We ran DFT (PBEsol) on ordered CrZr$_{0.5}$Ti$_{0.5}$N$_2$ in #25 (+0.5% [010] uniaxial strain) and found that its lattice constant a is 3.047 Å, its unit-cell edge length b is 4.293 Å, its c-axis lattice parameter is 5.865 Å, its mass density is 6.474 g/cc, its mean distance to the closest neighbouring atom is 2.069 Å and its shortest N–neighbor distance in the first coordination shell is 2.027 Å.
As measured, CdS (Fm-3m) has a = 5.464 Å (powder). As measured, CdS (greenockite, hexagonal, P63mc) has a density of 4.82 g/cm³. We ran DFT (PBEsol) on NaCl-type CdS and found that its lattice constant a is 5.406 Å, its mass density is 6.076 g/cc and its mean distance to the closest neighbouring atom is 2.703 Å.
When VTiO$_4$ in #119 is calculated with DFT (PBE), the lattice constant a is 3.771 Å, the c-axis lattice parameter is 9.576 Å, the mass density is 3.970 g/cc, the mean distance to the closest neighbouring atom is 1.929 Å, the shortest Ti–neighbor distance in the first coordination shell is 1.936 Å and the d$_{max}$ from Ti to its first coordination shell is 2.024 Å.
We ran DFT (PBE) on Sn$_3$TiO$_8$ in #71 (-3% [100] uniaxial strain) and found that its lattice constant a is 6.164 Å, its unit-cell edge length b is 6.829 Å, its c-axis lattice parameter is 6.842 Å, its mass density is 6.135 g/cc, its mean distance to the closest neighbouring atom is 2.013 Å and its shortest Ti–neighbor distance in the first coordination shell is 1.960 Å.
Experiment gives NiAs2 (Pnnm) a = 4.758, b = 5.795, c = 3.544 Å (diffraction, on the paper's own axes). Experiment gives unstrained NiAs2 (rammelsbergite, Pnnm) a density of 7.1 g/cm³. When rammelsbergite (NiAs$_2$) (+2.4% (001) biaxial strain) is calculated with DFT (PBEsol), the lattice constant a is 4.848 Å, the unit-cell edge length b is 5.898 Å, the c-axis lattice parameter is 3.445 Å, the mass density is 7.031 g/cc, the mean distance to the closest neighbouring atom is 2.373 Å and the shortest Ni–neighbor distance in the first coordination shell is 2.373 Å.
When MoTiS$_2$Se$_2$ in #156 (+0.5% [11$\bar{2}$0] uniaxial strain) is calculated with PBE+D3(BJ), the lattice constant a is 3.288 Å, the c-axis lattice parameter is 24.34 Å, the mass density is 5.316 g/cc, the mean distance to the closest neighbouring atom is 2.463 Å, the shortest S–neighbor distance in the first coordination shell is 2.394 Å and the d$_{max}$ from S to its first coordination shell is 2.427 Å.
When ordered In$_{0.5}$Ga$_{0.5}$Se$_{0.5}$Te$_{0.5}$ in #160 (-3% (0001) biaxial strain) is calculated with PBE+D3(BJ), the lattice constant a is 3.938 Å, the c-axis lattice parameter is 25.36 Å, the mass density is 5.723 g/cc, the mean distance to the closest neighbouring atom is 2.628 Å, the shortest Se–neighbor distance in the first coordination shell is 2.643 Å and the d$_{max}$ from Se to its first coordination shell is 2.643 Å.
When FeCo2CSn in P4/mmm (+1.5% biaxial strain in the (001) plane) is calculated with DFT (PBE), the lattice constant a is 3.897 Å, the c-axis lattice parameter is 3.853 Å, the mass density is 8.638 g/cc, the mean distance to the closest neighbouring atom is 2.098 Å, the shortest Fe–neighbor distance in the first coordination shell is 1.927 Å and the d$_{max}$ from Fe to its first coordination shell is 1.927 Å.
We ran r2SCAN meta-GGA on MgSiAs$_2$O$_8$ in #38 (+2% [010] uniaxial strain) and found that its lattice constant a is 5.783 Å, its unit-cell edge length b is 6.523 Å, its c-axis lattice parameter is 7.185 Å, its mass density is 4.047 g/cc, its mean distance to the closest neighbouring atom is 1.717 Å and its shortest Si–neighbor distance in the first coordination shell is 1.784 Å.
When GeSi$_2$O$_6$ in #21 (under an applied pressure of 9 GPa) is calculated with DFT (PBEsol), the lattice constant a is 5.033 Å, the unit-cell edge length b is 8.602 Å, the c-axis lattice parameter is 5.640 Å, the mass density is 3.058 g/cc, the mean distance to the closest neighbouring atom is 1.607 Å and the shortest Ge–neighbor distance in the first coordination shell is 1.713 Å.
When ZnCdGa4O8 in F-43m (at 2.5 GPa) is calculated with DFT (PBEsol), the lattice constant a is 8.465 Å, the mass density is 6.403 g/cc, the mean distance to the closest neighbouring atom is 1.995 Å, the shortest Zn–neighbor distance in the first coordination shell is 2.005 Å, the d$_{max}$ from Zn to its first coordination shell is 2.005 Å and the ΔV/V$_0$ is -1.344 %.
When MoWO$_5$ in #38 (-1% (100) biaxial strain) is calculated with DFT (PBE), the lattice constant a is 3.815 Å, the unit-cell edge length b is 3.740 Å, the c-axis lattice parameter is 12.95 Å, the mass density is 6.468 g/cc, the mean distance to the closest neighbouring atom is 1.900 Å and the shortest Mo–neighbor distance in the first coordination shell is 1.884 Å.
We ran DFT (PBE) on AlGaO$_3$ in #161 (-1.6% (0001) biaxial strain) and found that its lattice constant a is 4.858 Å, its c-axis lattice parameter is 13.47 Å, its mass density is 5.238 g/cc, its mean distance to the closest neighbouring atom is 1.883 Å, its shortest Ga–neighbor distance in the first coordination shell is 1.920 Å and its d$_{max}$ from Ga to its first coordination shell is 2.102 Å.
Measurements on unstrained CrI2 (monoclinic, C2/m) find a density of 5.196 g/cm³. We ran PBE+D3(BJ) on CrI2 in P21 (-2% uniaxial strain along [100]) and found that its lattice constant a is 3.791 Å, its unit-cell edge length b is 13.37 Å, its c-axis lattice parameter is 4.128 Å, its mass density is 5.438 g/cc, its mean distance to the closest neighbouring atom is 2.715 Å and its shortest Cr–neighbor distance in the first coordination shell is 2.715 Å.
When Co$_3$CaSi$_6$ in #63 is calculated with DFT (PBE), the lattice constant a is 6.859 Å, the unit-cell edge length b is 22.28 Å and the c-axis lattice parameter is 3.822 Å.
Measurements on YBa2Cu3O7 (Pmmm) find a = 3.812, b = 3.881, c = 11.63 Å (diffraction, on the paper's own axes). Measurements on unstrained YBa2Cu3O7 (Pmmm) find a density of 6.383 g/cm³ (X-ray density). When YBa2Cu3O7 in Pmmm (+1% uniaxial strain along [100]) is calculated with r2SCAN meta-GGA, the lattice constant a is 3.851 Å, the unit-cell edge length b is 3.864 Å, the c-axis lattice parameter is 11.60 Å, the mass density is 6.410 g/cc, the mean distance to the closest neighbouring atom is 2.082 Å and the shortest Y–neighbor distance in the first coordination shell is 2.387 Å.
When ordered MoSe$_{0.5}$Te$_{1.5}$ in #11 is calculated with r²SCAN+D3(BJ), the lattice constant a is 6.295 Å, the unit-cell edge length b is 3.414 Å, the c-axis lattice parameter is 13.90 Å, the mass density is 7.330 g/cc, the mean distance to the closest neighbouring atom is 2.668 Å and the cell angle beta (conventional cell) is 97.37 degrees.
When a 2D sheet of GeSb$_2$Se$_4$ is calculated with rev-vdW-DF2, the lattice constant a is 3.983 Å, the mean distance to the closest neighbouring atom is 2.778 Å and the vertical height h between the lowest and highest atoms is 10.54 Å.
When HfZrN2 in P-6m2 (+1% uniaxial strain along [1-100]) is calculated with DFT (PBE), the lattice constant a is 3.195 Å, the c-axis lattice parameter is 5.463 Å, the mass density is 10.30 g/cc, the mean distance to the closest neighbouring atom is 2.279 Å, the shortest N–neighbor distance in the first coordination shell is 2.273 Å and the d$_{max}$ from N to its first coordination shell is 2.313 Å.
We ran r2SCAN meta-GGA on Sn$_2$Cu$_2$Th in #129 (-1% (001) biaxial strain) and found that its lattice constant a is 4.396 Å, its c-axis lattice parameter is 10.66 Å, its mass density is 9.614 g/cc, its mean distance to the closest neighbouring atom is 2.711 Å, its shortest Th–neighbor distance in the first coordination shell is 3.332 Å and its d$_{max}$ from Th to its first coordination shell is 3.529 Å.
When BiCoPr in #62 is calculated with DFT (PBE), the lattice constant a is 7.566 Å, the unit-cell edge length b is 4.661 Å and the c-axis lattice parameter is 7.867 Å.
Experiment gives Nb5Ge3 (I4/mcm) a = 10.165, c = 5.135 Å (tetragonal, X-ray diffraction) and a density of 8.55 g/cm³ (W5Si3 type, X-ray density). When tetragonal Nb$_5$Ge$_3$ is calculated with DFT (PBE), the lattice constant a is 6.701 Å, the c-axis lattice parameter is 12.06 Å, the mass density is 8.370 g/cc, the mean distance to the closest neighbouring atom is 2.640 Å, the shortest Ge–neighbor distance in the first coordination shell is 2.564 Å and the d$_{max}$ from Ge to its first coordination shell is 3.015 Å.
When TaNbC in P3m1 (+1.5% biaxial strain in the (0001) plane) is calculated with DFT (PBEsol), the lattice constant a is 3.149 Å, the c-axis lattice parameter is 4.895 Å, the mass density is 11.29 g/cc, the mean distance to the closest neighbouring atom is 2.192 Å, the shortest Ta–neighbor distance in the first coordination shell is 2.189 Å and the d$_{max}$ from Ta to its first coordination shell is 2.189 Å.
When Ga$_2$AlP$_3$O$_{12}$ in #5 (+2% [010] uniaxial strain) is calculated with DFT (PBE), the lattice constant a is 8.686 Å, the unit-cell edge length b is 5.123 Å, the c-axis lattice parameter is 11.16 Å, the mass density is 3.017 g/cc, the mean distance to the closest neighbouring atom is 1.588 Å and the shortest P–neighbor distance in the first coordination shell is 1.538 Å.
When MoHfP$_2$ in #44 (-3.6% [100] uniaxial strain) is calculated with DFT (PBE), the lattice constant a is 3.147 Å, the unit-cell edge length b is 3.470 Å, the c-axis lattice parameter is 11.73 Å, the mass density is 8.723 g/cc, the mean distance to the closest neighbouring atom is 2.496 Å and the shortest Hf–neighbor distance in the first coordination shell is 2.588 Å.
We ran DFT (PBEsol) on a 2D sheet of InSbTe$_3$ and found that its lattice constant a is 4.234 Å, its mean distance to the closest neighbouring atom is 2.958 Å, its vertical height h between the lowest and highest atoms is 7.067 Å, its shortest In–neighbor distance in the first coordination shell is 2.860 Å and its d$_{max}$ from In to its first coordination shell is 3.120 Å.
When Ti$_2$CN in #164 is calculated with r2SCAN meta-GGA, the lattice constant a is 3.032 Å, the c-axis lattice parameter is 14.84 Å, the mass density is 5.132 g/cc and the mean distance to the closest neighbouring atom is 2.125 Å.
We ran DFT (PBE) on ordered W$_{0.5}$Mo$_{0.5}$O$_3$ in #85 and found that its lattice constant a is 5.280 Å, its c-axis lattice parameter is 8.154 Å, its mass density is 5.491 g/cc, its mean distance to the closest neighbouring atom is 1.821 Å, its shortest W–neighbor distance in the first coordination shell is 1.749 Å and its d$_{max}$ from W to its first coordination shell is 1.915 Å.
We ran DFT (PBE) on ordered Cs$_{0.5}$Rb$_{0.5}$I$_4$ in #7 and found that its lattice constant a is 10.73 Å, its unit-cell edge length b is 9.131 Å, its c-axis lattice parameter is 11.52 Å, its mass density is 3.941 g/cc, its mean distance to the closest neighbouring atom is 3.112 Å and its cell angle beta (conventional cell) is 112.9 degrees.
When AuInCu$_6$S$_4$ in #148 is calculated with DFT (PBEsol), the lattice constant a is 5.726 Å, the c-axis lattice parameter is 20.31 Å, the mass density is 7.095 g/cc, the mean distance to the closest neighbouring atom is 2.419 Å, the shortest Cu–neighbor distance in the first coordination shell is 2.359 Å and the d$_{max}$ from Cu to its first coordination shell is 2.607 Å.
Measurements on unstrained ZrOS (phase not stated) find a density of 4.87 g/cm³. We ran DFT (PBE) on tetragonal ZrOS (+0.75% (001) biaxial strain) and found that its lattice constant a is 3.639 Å, its c-axis lattice parameter is 6.355 Å, its mass density is 5.498 g/cc, its mean distance to the closest neighbouring atom is 2.383 Å, its shortest Zr–neighbor distance in the first coordination shell is 2.206 Å and its d$_{max}$ from Zr to its first coordination shell is 2.206 Å.
When Sn$_3$HfO$_8$ in #65 (under an applied pressure of 1.5 GPa) is calculated with r2SCAN meta-GGA, the lattice constant a is 7.224 Å, the unit-cell edge length b is 10.12 Å, the c-axis lattice parameter is 3.542 Å, the mass density is 8.500 g/cc, the mean distance to the closest neighbouring atom is 2.179 Å and the shortest Hf–neighbor distance in the first coordination shell is 2.174 Å.